We ran PBEsol on Cs2CaCd2Se4 [C2/m] (-3% equibiaxial strain in (010), other strain components zero) and found that its static dielectric constant is 10.4.

When HfZr2TiO8 [Pm] (+3% equibiaxial strain in (001), other strain components zero) is calculated with r2SCAN, the mean distance to the closest neighbouring atom is 1.972 Å, the min. O–1NN distance is 1.831 Å and the maximum distance from O to its first-shell neighbors is 2.187 Å.

When Hf2ZrTiO8 [Cmm2] ((001) plane strained biaxially by +1.2%) is calculated with LDA, the computed bandgap is 2.49 eV.

When In2TeS4 [C2/m] ((001) plane strained biaxially by -2.25%) is calculated with r²SCAN+D3(BJ) (remark: without LO-TO splitting), the maximum zone-center phonon frequency (no LO-TO splitting) is 358 cm⁻¹.

We ran r²SCAN+rVV10 on HfZrAuCu [Cmm2] and found that its average DOS within approximately ±0.4 eV of the Fermi level is 0.502 states/eV per atom.

Experimentally, PdSn2 (I41/acd) has a formation enthalpy of -150 kJ/mol (at 300 K, by direct drop calorimetry). We ran revTPSS on PdSn2 [Fm-3m] and found that its heat of formation is -0.43 eV per atom.

When AuIrTe2 [R-3m] is calculated with HSE06 (remark: doubtful: two programs disagree under PBEsol), the heat of formation is -0.34 eV per atom.

When NaCuSe [Cmcm] (at 4 GPa) is calculated with PBEsol, the min. optical phonon freq. at Γ (imag. as negative) is 43.64 cm⁻¹, the one-third of the trace of the high-frequency dielectric tensor is 7.550 and the polarization-averaged long-wavelength refractive index is 2.748.